Benchmark for C4H5LiO6 (P21)

### Volume
| source | value | notes |
|---|---|---|
| r2SCAN+rVV10 | 9.11 Å³/atom | calculated |
| experiment | 9.36 Å³/atom | 120 K, diffraction |